Calculated properties

GGA-PBEsol run on Ru4CuAl5 in P4/mmm finished: lowest optical phonon frequency at Γ (imaginary shown as negative) = 82.80 cm-1, e-ph resistivity at room temperature (I ∥ ab) = 9.686 μΩ·cm, c-axis ρe-ph at room temperature = 22.11 μΩ·cm, EPC constant λ = 0.335, electron mean free path at room temperature = 8.557 nm
vdW-DF-cx run on ilmenite-type MnNiO3, -2% biaxial strain parallel to (0001) finished: maximum local spin moment = 2.355 μB; vs measured: unstrained MnNiO3 (R-3): ordered moment = 2.2 μB (for Mn, neutron diffraction)
HSE run on CsRbK2Cd4As4 in C2/m, monoclinic finished: calculated lowest direct bandgap = 0.500 eV
DD-r2SCANH run on CdHg2ZnS4 in Cm, monoclinic finished: calculated lowest direct bandgap = 1.490 eV
GGA-PBEsol run on TiNbGaAl in Pmmm, orthorhombic, +1% biaxial strain parallel to (100) finished: mean atomic volume = 15.8 Å^3/atom
evGW0@r2SCAN run on NiCN2 in R-3m, rhombohedral, -1.5% biaxial strain parallel to (0001) finished: calculated VBM–CBM gap = 3.40 eV
LC-ωPBE run on ZnPbP2 in P-4m2, tetragonal, same cell size and shape as ZnSnP2 (remark: doubtful) finished: calculated VBM–CBM gap = 4.61 eV
PET-MAD-S 1.6 (machine-learned potential) run on Ga6P2AsSb3 in P3m1, +2.4% uniaxial strain along [0001] finished: lowest optical phonon frequency at Γ (imaginary shown as negative) = 34.61 cm-1
LDA run on SnGe5 in Imm2, orthorhombic finished: N(E) within ~0.2 eV of EF = 0.015 states/eV per atom
HSE run on orthorhombic tridymite (SiO2) in C222_1, orthorhombic, uniaxial strain ∥ [100]: +0.8% finished: calculated lowest direct bandgap = 7.380 eV, energy relative to the unstrained structure = 0.184 meV atom⁻¹, tension-positive uniaxial stress = 0.462 GPa; vs measured: unstrained SiO2 (P42/mnm): optical gap = 8.75 eV (single crystal, 290 K, optical absorption threshold)
HSE run on Ti2AlN in R3m, rhombohedral finished: calculated VBM–CBM gap = 0.00 eV; vs measured: Ti2AlN (MAX phase, P63/mmc): band gap = 0 eV (a metal, no gap)
PET-OMat-S (machine-learned potential) run on Ti2Pd3 in C2/m, monoclinic finished: mean atomic volume = 15.6 Å^3/atom; vs measured: Ti2Pd3 (Cmcm): volume = 15.33 Å³/atom (diffraction)
GGA-PBEsol run on BiAlS3 in P21/m finished: K0 = 43 GPa
GGA-PBEsol run on ordered Sn0.5Ge0.25Si0.25 in C2, monoclinic finished: E_form = 0.06 eV atom⁻¹
rev-vdW-DF2 run on ScAg2Ga in P4/mmm, tetragonal finished: N(E) within ~0.2 eV of EF = 0.481 states/eV per atom, mean Fermi speed = 4.952 10⁵ m/s
GGA-PBEsol run on HfTa3N4 in Pmmm, orthorhombic finished: N(E) within ~0.2 eV of EF = 0.388 states/eV per atom
r²SCAN run on CdZn5S4Se2 in P3m1, trigonal, [0001], [11-20] shear strain component = +2.25% finished: low-frequency dielectric constant = 9.0
GFN1-xTB (tight binding) run on Al6PAs4Sb in Pmm2 (remark: without LO-TO splitting) finished: top zone-centre optical mode = 409 cm-1
HSE run on ordered Cd0.5Zn0.5Ag in C2/m, monoclinic finished: calculated VBM–CBM gap = 0.00 eV
HSE run on Ba3BeN2S in P4/mmm, tetragonal finished: E_form = -1.00 eV atom⁻¹
rMS-RPBEl run on CsAu3S2 in P-3m1 finished: mean atomic volume = 37.1 Å^3/atom; vs measured: volume = 28.11 Å³/atom (diffraction)
r²SCAN run on ScPtCu in I4mm, tetragonal finished: calculated VBM–CBM gap = 0.00 eV
optB88-vdW run on AlGeS2 in R-3m, on the lattice of AlSnS2 (remark: doubtful: the average over energy may be far from the value at the Fermi level itself, and can even change the other way) finished: N(E) within ~0.2 eV of EF = 0.390 states/eV per atom
MS-B86bl run on MgTaSb in P4/nmm, tetragonal finished: N(E) within ~0.2 eV of EF = 0.729 states/eV per atom